DFT results

| Compound | Symmetry | System | experiment | Method | Least direct gap by G0W0 from r2SCAN [eV] | Excess of the least direct gap over the band gap by G0W0 from r2SCAN [eV] |
|---|---|---|---|---|---|---|
| In3AlSe5S | P1 | - | - | G0W0 from r2SCAN | 2.32 | 0.00 |
| Na3Sc(BO3)2 | P21/c | - | - | G0W0 from r2SCAN | 6.66 | 0.00 |
| NaOH | Cm | - | - | G0W0 from r2SCAN | 7.31 | 0.06 |
| NaI | P63/mmc | - | NaI (Fm-3m): band gap 5.9 eV (300 K, Tl-activated scintillator) | G0W0 from r2SCAN | 6.15 | 0.00 |
| LiBe2AlS4 | I-42m | - | - | G0W0 from r2SCAN | 5.13 | 0.00 |
| KCdAs | P4/nmm | start: r²SCAN | - | G0W0 from r2SCAN | 1.03 | 0.00 |
| AlGeTe3 | R-3 | start: r²SCAN | - | G0W0 from r2SCAN | 2.03 | 0.11 |
| RbH | P63/mmc | - | RbH (Fm-3m): optical gap 4.91 eV (at an unstated temperature, by optical transmission) | G0W0 from r2SCAN | 5.88 | 0.18 |